Simulation summary

Crystal  Space group  Functional  Magnetic moment [μB/atom]  measured
lacunar spinel GaV4Se8  F-43m  vdW-DF2  0.4  GaV4Se8 (rhombohedral distorted lacunar spinel, R3m): saturation moment per atom 0.06538 μB (1.8 K, SQUID magnetometry)